Calculated properties

compound & space group & case & method & cell volume per atom [Å3/atom] & experiment \\
\hline
tetragonal Ba3La & I4/mmm & - & rMS-RPBEl & 56.9 & - \\
tetragonal V2Pt3Zn & P4/mmm & uniaxial [001] strain of -1.5% & r²SCAN+SOC & 14.0 & - \\
tetragonal LuYRu2Si2 & P4mm & - & r²SCAN+SOC & 18.7 & - \\
monoclinic Cs2AcLaSe3S & Pm & - & TM & 35.9 & - \\
tetragonal ordered LiMg0.5Cd0.5Sb & P-4m2 & - & r²SCAN0 & 24.3 & - \\
monoclinic ordered Ba1.5Sr0.5CdS3 & Cm & - & DFT (PBEsol) & 26.9 & - \\
orthorhombic Cs2Rb2AuBr3 & Cmmm & - & DFT (PBEsol) & 43.4 & - \\
Nb3Ru & P4/mmm & - & r2SCAN meta-GGA & 16.7 & - \\
FeVO4 & F222 & - & r²SCAN+rVV10 & 10.8 & FeVO4 (Cmcm): volume 11.86 Å³/atom (diffraction) \\
orthorhombic Rb2LiBi & Cmcm & under biaxial strain of +1% in the (001) plane & DFT (PBEsol) & 40.6 & - \\
tetragonal PbTiS3 & P4mm & - & DFT (PBEsol) & 22.9 & - \\
Cu2As & Fm-3m & - & HSE06 hybrid DFT & 15.4 & Cu2As (P4/nmm): volume 14.21 Å³/atom (diffraction) \\
YIrH6 & R-3m & - & DFT (PBEsol) & 8.0 & - \\
monoclinic TiGe3Te8 & P2 & - & r2SCAN meta-GGA & 30.0 & - \\
tetragonal ordered InP0.5As0.25Sb0.25 & P-4m2 & - & DFT (PBEsol) & 28.2 & - \\
monoclinic WNiSi2 & Cm & - & r2SCAN meta-GGA & 12.8 & - \\